Simulation summary

Task: estimate the revTPSS result for 2H-barium cobaltate in P63/mmc.
Answer: average DOS within approximately ±0.4 eV of the Fermi level 0.412 states/eV per atom, spin polarization near EF -82.83 % and maximum spin magnetic moment on a single atom 0.778 μ_B
Experimentally, BaCoO3 (P63/mmc) has an ordered moment of 0.53 μB (hexagonal, chains of face-sharing CoO6 octahedra, for Co, neutron powder diffraction).

Task: estimate the MS2 result for an atomically thin sheet of HfTaSe4 (remark: doubtful).
Answer: average DOS within approximately ±0.4 eV of the Fermi level 0.382 states/eV per atom

Q: What does PBE give for the Al_Si defect in Ti2SiGe in Pmmm (with 12.5% aluminum)?
A: The average DOS within approximately ±0.4 eV of the Fermi level is 0.669 states/eV per atom.

Task: estimate the LDA (VWN) result for titanium(III) nitride (remark: doubtful: the k-mesh, or the interpolation on it, may be too coarse).
Answer: average DOS within approximately ±0.4 eV of the Fermi level 0.395 states/eV per atom

Task: estimate the r²SCAN result for the Ni_Al defect in VMn2Al in Fm-3m (with 25% nickel) (remark: doubtful).
Answer: average DOS within approximately ±0.4 eV of the Fermi level 0.420 states/eV per atom, spin polarization near EF 31.45 %, cell spin magnetic moment 17.57 μ_B and maximum spin magnetic moment on a single atom 3.348 μ_B

Task: estimate the r²SCAN result for TiPtSi2 in Pm.
Answer: average DOS within approximately ±0.4 eV of the Fermi level 0.506 states/eV per atom

Task: estimate the r2SCAN+D3(BJ) result for HfTaTe4 in P2/m.
Answer: average DOS within approximately ±0.4 eV of the Fermi level 0.448 states/eV per atom

Q: What does PBEsol give for the Sc_Hf defect in HfTiGe2Si2 in F222 (with 12.5% scandium)?
A: The average DOS within approximately ±0.4 eV of the Fermi level is 0.350 states/eV per atom.

Task: estimate the PBEsol result for Zr4Al2CS in P-3m1.
Answer: average DOS within approximately ±0.4 eV of the Fermi level 0.481 states/eV per atom

Q: What does r2SCAN+rVV10 give for NiCuAg in Cmcm (remark: doubtful)?
A: The average DOS within approximately ±0.4 eV of the Fermi level is 0.704 states/eV per atom.

Q: What does r²SCAN give for CeAuSn in P63mc?
A: The average DOS within approximately ±0.4 eV of the Fermi level is 0.450 states/eV per atom, the spin polarization near EF is 74.54 % and the maximum spin magnetic moment on a single atom is 1.000 μ_B.

Task: estimate the SCAN result for TlPb in R-3m.
Answer: average DOS within approximately ±0.4 eV of the Fermi level 0.450 states/eV per atom

Task: estimate the WC result for delafossite PdCoO2.
Answer: average DOS within approximately ±0.4 eV of the Fermi level 0.427 states/eV per atom

Q: What does PBE give for the Au_Rh defect in RhCuAl4 in I422 (1/4 substitution)?
A: The average DOS within approximately ±0.4 eV of the Fermi level is 0.391 states/eV per atom.

Task: estimate the PBEsol result for the V_Mo⁰ defect in HfMoPb2S4 in P-6m2 (32-atom supercell).
Answer: average DOS within approximately ±0.4 eV of the Fermi level 0.521 states/eV per atom

Q: What does PBE give for Au substituting for Pd (site 2 of 4) in Pd4SiGe3 in P21/m (12.5% Au)?
A: The average DOS within approximately ±0.4 eV of the Fermi level is 0.304 states/eV per atom.

Q: What does r²SCAN give for spinel CuTi2S4 (remark: doubtful)?
A: The average DOS within approximately ±0.4 eV of the Fermi level is 0.459 states/eV per atom.

Q: What does r²SCAN give for the Ge_Si defect in ZrCuSiAs in P4/nmm (+2% biaxial strain in the (001) plane (indexed on the ordered cell), 12.5% Ge doping)?
A: The average DOS within approximately ±0.4 eV of the Fermi level is 0.160 states/eV per atom.

Q: What does r²SCAN give for TiNb5CrWC4 in Pm?
A: The average DOS within approximately ±0.4 eV of the Fermi level is 0.457 states/eV per atom.

Q: What does GFN1-xTB (tight binding) give for SiGeC2 in P4/mmm?
A: The average DOS within approximately ±0.4 eV of the Fermi level is 0.215 states/eV per atom, the GH is 154.1 GPa, the E_Hill is 369.6 GPa and the ΔH_mix relative to GeC (Fm-3m) and SiC (Fm-3m) is -39.58 meV/atom.

Q: What does PBEsol give for the V_N⁰ defect in B1 zirconium(III) nitride (32-atom supercell)?
A: The average DOS within approximately ±0.4 eV of the Fermi level is 0.349 states/eV per atom.

Q: What does PBE give for a neutral Ir vacancy (site 2 of 4) in IrAl in P3m1 (under -3% of biaxial strain in the (0001) plane, 32-atom cell)?
A: The average DOS within approximately ±0.4 eV of the Fermi level is 0.541 states/eV per atom.

Task: estimate the LDA result for HfTiC2 in P3m1.
Answer: average DOS within approximately ±0.4 eV of the Fermi level 0.118 states/eV per atom

Q: What does r²SCAN give for the V_Al⁰ defect (site 2 of 2) in In2GaAl3As6 in C2/m (36-atom supercell)?
A: The average DOS within approximately ±0.4 eV of the Fermi level is 0.211 states/eV per atom.